Computed values

## cesium chloroplatinate (Fm-3m, cubic), +1.5% [001] uniaxial strain
r2SCAN meta-GGA results
lowest optical phonon at the zone centre (negative if imaginary): 49.75 cm⁻¹
mean electronic relative permittivity: 2.979
long-wavelength refractive index (mean over directions): 1.726
birefringence (extraordinary less ordinary index): 0.000
experiment: unstrained Cs2PtCl6 (cubic I1_1, Fm-3m): refractive index = 1.757 (at 589 nm)

## PtNiAs (P4/nmm, tetragonal)
PET-OMat-S (machine-learned potential) results
formation energy: -0.17 eV per atom

## ordered AgIn0.5Ga0.5O2 (C2/m, monoclinic)
r2SCAN meta-GGA results
density: 7.230 g/cm³
mean distance to the nearest neighbour: 2.046 Å
lattice constant a: 12.63 Å
lattice constant b: 3.126 Å
lattice constant c: 5.451 Å
β of the conventional cell: 97.69 °

## Al4PAs3 (Amm2)
PET-MAD-S 1.6 (machine-learned potential) results
bulk modulus: 70 GPa

## BiInSeTe2, 2D slab
PBE+D3(BJ) results
remark: doubtful
ionization potential: 5.44 eV

## ordered In0.75Ga0.25Te0.5Se0.5, 2D slab, +2% in-plane uniaxial strain perpendicular to the shortest lattice vector
HSE06 hybrid DFT results
theoretical band gap: 2.03 eV

## ordered Ga0.8Al0.2P (Imm2, orthorhombic), -2.4% (001) biaxial strain
HSE06@PBE results
theoretical band gap: 2.05 eV

## barium tin oxide (Pm-3m, cubic), in the SrSnO3 lattice
PET-OMat-S (machine-learned potential) results
lowest optical phonon at the zone centre (negative if imaginary): 136.8 cm⁻¹

## B20 cobalt monosilicide (P213, cubic), pressurized to 8 GPa
mBJ results
theoretical band gap: 0.00 eV

## ordered Cd0.4Zn0.6O (R3m, rhombohedral)
GGA-PBE results
formation energy: -1.19 eV per atom

## AlH3 (R-3c), -1% uniaxial strain along [0001]
DFT-LDA results
lowest optical phonon at the zone centre (negative if imaginary): 274.5 cm⁻¹

## CuPt-ordered InSb0.5As0.5, +1.2% (0001) biaxial strain
r2SCAN meta-GGA results
theoretical band gap: 0.00 eV
experiment: InSb0.5As0.5 (alloy, zinc blende, F-43m): band gap = 0.11 eV (film, 5 K, magneto-infrared transmission)

## LiFe2ZnAs2 (P4mm)
GGA-PBE results
elastic constant C33: 179.4 GPa
elastic constant C44: 35.56 GPa

## ordered Sc0.5Al0.25Ga0.25N (P-1, triclinic), P-1-type order, 60% pairs of dissimilar atoms
PET-OMat-S (machine-learned potential) results
energy relative to the Cm order: -0.382 meV/atom

## CuBr, sheet, on the lattice of CuI
HSE06 hybrid DFT results
electron affinity: 3.20 eV

## Fe5B2P (I4/mcm, tetragonal), +4.5% (001) biaxial strain
GGA-PBEsol results
lattice constant a: 5.633 Å
lattice constant c: 9.705 Å
density: 7.157 g/cm³
mean distance to the nearest neighbour: 2.115 Å
shortest distance from Fe to its first shell of neighbours: 2.127 Å
longest distance from Fe to its first shell of neighbours: 2.675 Å
experiment: unstrained Fe5B2P (tetragonal Cr5B3 type, I4/mcm): a = 5.487, c = 10.353 Å (300 K, powder XRD)

## TaFe6Si6 (P6/mmm, hexagonal)
r2SCAN meta-GGA results
remark: not the ground state
net magnetic moment: 0.99 μB per atom

## Ta3Hf2N5 (Amm2, orthorhombic)
MACE-MPA-0 (machine-learned potential) results
formation energy: -1.20 eV per atom

## FeBrCl (P4/nmm, tetragonal)
optB86b-vdW results
remark: doubtful: the result may have an error that comes from the set-up or the analysis
theoretical band gap: 0.00 eV

## tetralithium orthosilicate (P-1, triclinic)
PBE0@PBE results
theoretical band gap: 7.39 eV

## Th5Bi3 (P63/mcm, hexagonal)
SevenNet-l3i5 (machine-learned potential) results
volume: 31.4 Å³ per atom

## Pb3CdTe4 (I4/mmm, tetragonal)
r2SCAN meta-GGA results
volume: 33.2 Å³ per atom

## Ga3P2As (Cc, monoclinic), -1% (001) biaxial strain
DFT-LDA results
hole mass (harmonic mean over directions): 0.161 m_e

## LuVIn (Fmm2, orthorhombic), -0.75% (010) biaxial strain
MACE-MPA-0 (machine-learned potential) results
energy relative to the unstrained cell: 0.917 meV/atom
mean in-plane stress, positive in tension: -0.917 GPa

## ZrTaCoSi2 (I-4m2, tetragonal)
GGA-PBE results
formation energy: -0.45 eV per atom

## HgAsSe2 (R-3m, rhombohedral)
GGA-PBEsol results
density of states within about 0.2 eV of the Fermi level: 0.456 states/eV per atom
mean Fermi velocity: 7.629 10⁵ m/s
elastic constant C11: 93.20 GPa
elastic constant C12: 57.72 GPa
elastic constant C13: 58.25 GPa
elastic constant C33: 76.94 GPa

## Mg2ZnO3 (P-3m1, trigonal)
GW (G0W0@PBE) results
theoretical smallest direct gap: 4.788 eV

## ordered ZnSn0.5Si0.5N2 (Pc, monoclinic)
MACE-MPA-0 (machine-learned potential) results
lowest optical phonon at the zone centre (negative if imaginary): 105.0 cm⁻¹

## ordered Hf0.4Zr0.6Se2 (I4/mmm, tetragonal)
GGA-PBE results
density: 6.617 g/cm³
mean distance to the nearest neighbour: 2.845 Å
lattice constant a: 4.655 Å
lattice constant c: 32.90 Å
mean distance from the Se site to its 4 nearest neighbours: 2.850 Å

## NbMoN2 (P-3m1, trigonal), -2% [0001] uniaxial strain
GGA-PBE results
volume: 10.3 Å³ per atom

## ordered HfS1.5Se0.5 (P3m1, trigonal), -3% (0001) biaxial strain
PBE+D3(BJ) results
lattice constant a: 3.524 Å
lattice constant c: 11.79 Å
density: 6.973 g/cm³
mean distance to the nearest neighbour: 2.540 Å
shortest distance from S to its first shell of neighbours: 2.511 Å
longest distance from S to its first shell of neighbours: 2.526 Å

## rhombohedral indium(III) oxide
GGA-PBE results
formation energy: -1.55 eV per atom
experiment: formation enthalpy = -925.92 kJ/mol (α, 298 K)